GeS2 in #14 / evGW@r2SCAN / computed smallest direct gap 4.166 eV
Ca2Ga2O5 in #46, uniaxial ε_[010] = +2.4%, ε⊥ = 0 / AK13 / computed smallest direct gap 3.240 eV
C10H6Tl2F4N4 in C2/m / SCAN0 / computed smallest direct gap 3.834 eV
SnIn4S7 in P-3m1 / DFT (LDA) (remark: doubtful: the gap is so narrow that the bands may be crossed or inverted) / computed smallest direct gap 0.921 eV
Bi2WO6 in #12 / GW (G0W0@r2SCAN) / computed smallest direct gap 3.386 eV
Ge4SSe3 in Cmmm / TASK / computed smallest direct gap 0.169 eV
NaAlSe2 in #122, +1.6% uniaxial deformation along [110] / DFT-r2SCAN / computed smallest direct gap 3.337 eV
Na4BaAs2 in #166, (10-10)-plane biaxial strain: +2% / HSE12 / computed smallest direct gap 1.280 eV
Sc4P2SbAsO16 in #71, uniaxial ε_[010] = +2.4%, ε⊥ = 0 / DFT-HSE06 / computed smallest direct gap 2.780 eV / median energy of the optical transitions 10.55 eV
Cs2SiH6 in #225, -2% uniaxial deformation along [001] / M08-SO / computed smallest direct gap 5.484 eV
HfSnSe4 in P-3m1, -1% biaxial strain in the (0001) plane / PBE0 / computed smallest direct gap 2.424 eV
B-Ta2O5, -4.5% uniaxial deformation along [100] / DFT-HSE06 / computed smallest direct gap 5.077 eV / energy relative to the unstrained cell 22.72 meV/atom / uniaxial stress, positive in tension -13.16 GPa; vs lab value: unstrained Ta2O5 (Amm2): band gap = 4.0 eV (powder, diffuse reflectance)
Mg2SbAs3 in Cmc21, at 1 GPa / DFT-PBEsol / computed smallest direct gap 0.648 eV
stibnite Sb2S3 / HSE06+D3(BJ) / computed smallest direct gap 1.980 eV; vs lab value: smallest direct gap = 1.72 eV (single crystal, direct, optical absorption)
NaLiNb2Te4 in #164 / mBEEF / computed smallest direct gap 0.973 eV
Cs4Cu2PSb in Amm2 / GW (G0W0@r2SCAN) / computed smallest direct gap 1.986 eV